Simulation summary

formula, symmetry, system, theory, remark, result, measured
CaSr2BaTe4, "P2/m, #10", "Cl_Te (next to 2 Ba, 1 Ca and 3 Sr), 1 in 16", HSE, "doubtful: the k-mesh, or the interpolation on it, may be too coarse", theoretical width of the largest electronic gap close to E_F 2.336 eV, -
RaO, Fm-3m, "Y at the Ra position, 1 out of 16", HSE, -, theoretical width of the largest electronic gap close to E_F 3.064 eV; theoretical energy gap between occupied and unoccupied states 0.000 eV, -
scheelite-type WBaO4, "I41/a, #88", "Ti_Ba, 1 in 4", HSE, -, theoretical width of the largest electronic gap close to E_F 3.410 eV; theoretical energy gap between occupied and unoccupied states 0.709 eV; total magnetization of the cell 2 Bohr magnetons; highest spin moment of any atom 1.191 Bohr magnetons, -
InMnAgTe3, "P1, #1", -, HSE, -, theoretical width of the largest electronic gap close to E_F 1.277 eV; theoretical energy gap between occupied and unoccupied states 1.277 eV; highest spin moment of any atom 4.464 Bohr magnetons, -
LiRbSe, "P4/nmm, #129", -, PBEsol+D3(BJ), -, theoretical width of the largest electronic gap close to E_F 2.368 eV; theoretical energy gap between occupied and unoccupied states 2.368 eV, -
Cd4ZnS4Te, I-4m2, "Se substituting for S (next to 4 Cd), 1 in 12", r²SCAN, -, theoretical width of the largest electronic gap close to E_F 0.867 eV; theoretical energy gap between occupied and unoccupied states 0.867 eV, -
chalcopyrite AgAlS2, I-42d, "Sc substituting for Al, 10% Sc", rev-vdW-DF2, -, theoretical width of the largest electronic gap close to E_F 1.929 eV; theoretical energy gap between occupied and unoccupied states 1.929 eV, "undoped AgAlS2 (I-42d): band gap = 3.13 eV (single crystal, room-temperature gap)"
AlIn4AgSe8, "P-42m, #111", "O_i (q = 0), 28-atom cell", DFT-LDA, -, theoretical width of the largest electronic gap close to E_F 0.284 eV; theoretical energy gap between occupied and unoccupied states 0.284 eV, -
GeSe2, I-42d, -, r2SCANh, -, theoretical width of the largest electronic gap close to E_F 2.662 eV; theoretical energy gap between occupied and unoccupied states 2.662 eV, GeSe2 (P21/c): band gap = 2.74 eV (at an unstated temperature)
cubic SnBaO3, -, -, r2SCAN0, -, theoretical width of the largest electronic gap close to E_F 3.871 eV; theoretical energy gap between occupied and unoccupied states 3.871 eV, "band gap = 3.0 eV (cubic perovskite, indirect, approximate)"
GaIn3PAs3, "P1, #1", "C_As (next to 4 In), 1 in 12", HSE, -, theoretical width of the largest electronic gap close to E_F 0.701 eV; theoretical energy gap between occupied and unoccupied states 0.000 eV, -
RhLiSe2, "P-3m1, #164", -, DD-r2SCANH, -, theoretical width of the largest electronic gap close to E_F 1.085 eV; theoretical energy gap between occupied and unoccupied states 1.085 eV, -